GGA-PBEsol predicts that HfTi₂Si₃O₁₂ (P1, no. 1) (remark: doubtful) has a hole effective mass mh* harmonically averaged over directions of 3.073 m_0.
PET-MAD-S 1.6+D3(BJ) (machine-learned potential) predicts that a two-dimensional (2D) nanosheet of Ga₃TeSe₂ (Cm, no. 8) (1 ML) has an energy of cleavage of 0.28 J/m².
DFT-LDA gives the (110) surface plane of HfTiN₂ (P4/mmm, no. 123) (film thickness 6.6 Å) (remark: doubtful: it includes the strain energy of another functional's geometry) a specific surface energy of 1.79 J/m².
RPBE predicts that a neutral vacant oxygen site in a sheet of H₂MnO₂ (supercell of 35 atoms) (remark: not the ground state; doubtful) has an ionization potential (IP) of 2.44 eV.
GGA-PBE gives CoNiGe2 (Pmn21) a heat of formation of -0.27 eV per atom.
LDA (VWN) predicts that the (100) surface plane of Hg₂In (I4/mmm, no. 139) (film thickness 5.5 Å) (remark: doubtful: it includes the strain energy of another functional's geometry) has a specific surface energy of 0.61 J/m².
r2SCAN meta-GGA predicts that CuAu-ordered Ga2AsSb (P-4m2) has a lattice parameter a of 4.173 Å and a cell length c of 5.909 Å.
GGA-PBEsol predicts that the (001) surface of FeMoSi2 (P21) (4.7 Å film) has a vacuum work function of 4.00 eV.
GGA-PBE gives the (110) surface plane of TiZrC₂ (P4/mmm, no. 123) (film thickness 15.9 Å) a mean nearest-neighbor separation of 2.222 Å, a film thickness measured between the outermost atomic centers of 13.73 Å and a minimum distance between any two atoms of 2.078 Å.
PBE+D3 gives a two-dimensional (2D) nanosheet of Ga₂TeSe (P3m1, no. 156) (1 ML) a calculated lowest direct bandgap of 1.241 eV. Measurements on GaTe0.5Se0.5 (alloy, monoclinic, C2/m) find a band gap of 1.8 eV (nanostructure, photoluminescence).
vdW-DF-C09 gives Ta₂Se (P4/nmm, no. 129) a density of states within about 0.4 eV of the Fermi energy of 0.535 states/eV per atom.
GGA-PBEsol predicts that Zr2SnPbH6 (Amm2) has a density of states within about 0.4 eV of the Fermi energy of 0.207 states/eV per atom.
MACE-MPA-0 (machine-learned potential) predicts that ferroelectric lithium tantalate has a volume of 10.9 Å3/atom. Experiment gives it a volume of 10.57 Å³/atom (293 K, diffraction).
HSE03 predicts that the (100) surface plane of Sc₃InN₄ (I4/mmm, no. 139) (film thickness 6.8 Å) has a conduction band minimum below the vacuum level of 2.30 eV.
GGA-PBE gives the (001) surface of Mo3Ge2Si4 (C2/m) (18.6 Å film) a vacuum work function of 4.52 eV.
GGA-PBEsol gives Ga₅AlAs₃Sb₃ (R3, no. 146) a density of states within about 0.4 eV of the Fermi energy of 0.053 states/eV per atom.
r2SCAN meta-GGA predicts that a neutral Al vacancy (site 1 of 4) in TiTaAl4 (Amm2) (36-atom cell) has an average displacement of first-nearest-neighbor atoms away from the defect site of -0.022 Å and a maximum atomic displacement in the host lattice of 0.084 Å.
rev-vdW-DF2 predicts that TaSTe (P-6m2, no. 187) (remark: doubtful) has a density of states within about 0.4 eV of the Fermi energy of 0.819 states/eV per atom.
SevenNet-0 (machine-learned potential) predicts that gold replacing nickel in Hf₂PtNiGe₂ (P-4m2, no. 115) (sublattice concentration 1/4) has an energy of substitution of 0.94 eV.
r2SCAN meta-GGA predicts that the (010) surface of C54 TiGe2 (Fddd) (6.4 Å film) has a vacuum work function of 4.65 eV.
GGA-PBE predicts that a neutral B interstitial in rhombohedral Sb (R-3m) (32-atom cell) has a maximum atomic displacement in the host lattice of 0.725 Å.
GGA-PBEsol gives the (11-20) surface plane of Al₂SbP (R3m, no. 160) (film thickness 6.2 Å) a mean nearest-neighbor separation of 2.425 Å, a film thickness measured between the outermost atomic centers of 4.912 Å and a minimum distance between any two atoms of 2.323 Å.
GGA-PBE gives the (110) surface plane of Ru₂GeSi (P4/mmm, no. 123) (film thickness 4.2 Å) (remark: doubtful: it includes the strain energy of another functional's geometry) a specific surface energy of 1.56 J/m².
GGA-PBE predicts that Y₃ScO₆ (R3, no. 146) has a heat of formation of -3.53 eV per atom.
WC predicts that w-boron nitride (P6₃mc, no. 186) (remark: doubtful: it includes the strain energy of another functional's geometry) has a heat of formation of -1.34 eV per atom. In the lab, it shows a formation enthalpy of -263.2 kJ/mol (powder, 298.15 K, fluorine bomb calorimetry).
MEAM (force field) gives MnFe3 (Cmmm) a minimum optical phonon frequency ω_min at the Γ point (imaginary modes negative) of 88.49 cm-1.
GGA-PBE predicts that PdTe₂ (palladium ditelluride) (Pa-3, no. 205) has a lattice parameter a of 6.687 Å, a volumetric mass density of 8.034 g/cm3, a mean nearest-neighbor separation of 2.765 Å and a mean bond length at the Te site for 4-fold coordination of 2.818 Å. As measured, PdTe2 (CdI2 type, P-3m1) has a density of 8.29 g/cm³ (polycrystal).
GGA-PBEsol predicts that the (110) surface plane of GaB₂As₃ (Cmc2₁, no. 36) (film thickness 10.7 Å) has a specific surface energy of 0.93 J/m².
GGA-PBE predicts that the (10-11) surface plane of hcp copper (film thickness 3.9 Å) has a mean nearest-neighbor separation of 2.516 Å, a film thickness measured between the outermost atomic centers of 2.214 Å and a minimum distance between any two atoms of 2.498 Å.
MACE-MPA-0 (machine-learned potential) gives lead replacing indium (site 2 of 4) in In₄Ga₃AlN₈ (P3m1, no. 156) (sublattice concentration 1/12) an energy of substitution of 1.87 eV.
HSE06 hybrid DFT predicts that the (100) surface plane of α-PbO2-type stannic oxide (Pbcn, no. 60) (film thickness 7.2 Å) has a calculated lowest direct bandgap of 2.629 eV. In experiments on SnO2 (Pbcn), the band gap is 3.79 eV (film, (100) face, optical transmittance).
PET-MAD-S 1.6 (machine-learned potential) predicts that a neutral As-on-P antisite (site 1 of 3) in Nb2AsP (Cm) (36-atom cell, from the pure elements) has a ΔEf of 0.65 eV.